Formula	Space group	experiment	Theory	Theoretical band gap Eg [eV]
Rb2SnGeO3	No. 160	-	HSE06	1.91
NaBiF4	P3	-	HSE06	6.36
LiRaBr3	No. 221	-	DD-r2SCANH with spin-orbit coupling	5.91
BaAgCu3Se3	No. 63	-	HSE06	1.34
NaMoNF4	No. 9	-	r²SCAN	2.67
ScSbO4	No. 65	-	GW (G0W0@r2SCAN)	4.06
BeGeP2	I-42d	-	HSE06	1.61
Na2Li3AuO4	No. 12	-	r2SCAN+rVV10	2.46
RbGeH3	R3m	-	HSE06	3.65
HgSb2S4	No. 12	-	r2SCAN+rVV10	1.19
tetragonal strontium stannate	No. 140	SrSnO3 (orthorhombic perovskite, Pnma): band gap 4.27 eV (indirect)	HSE06	3.48
AgBiHgI6	P312	-	HSE06	1.95
InCl	Cmcm	-	HSE06+D3	1.40
Zn2PoO3Cl2	No. 33	-	r2SCAN+rVV10	3.47
CsWAsO6	No. 143	-	r²SCAN	2.37
ScNbH4	No. 123	-	r²SCAN	0.00
Na2GeWN4	Pmn21	-	r²SCAN	2.81
ThCd3	No. 221	-	r²SCAN	0.00
Rb2OTe	No. 157	-	an optimally tuned hybrid with spin-orbit coupling	4.26
Cs2TlYBr6	No. 225	-	HSE06	4.40
Ge2ICl7	No. 8	-	HSE06	3.88
Mg3Sb2	P-3m1	band gap 0.82 eV (0 K)	HSE06	0.62
NaAuSn	No. 62	-	r²SCAN	0.00
CsPS2F2	No. 38	-	HSE06	4.75
Rb2CuTaS4	Fddd	-	DD-r2SCANH with spin-orbit coupling	3.88
CsNaO	No. 129	-	G0W0 with spin-orbit coupling	4.11
BiO(IO3)	Pca21	band gap 3.0 eV (powder, UV-vis diffuse reflectance)	HSE06	3.65
K2PtSe2	No. 71	-	HSE06	2.00
Mg2ZnPN	No. 123	-	HSE06	0.97
CsAgHfS3	No. 63	-	HSE06	1.81
FeAsTe	P21/c	-	HSE06	0.10
Sc2OSI2	No. 11	-	HSE06	2.77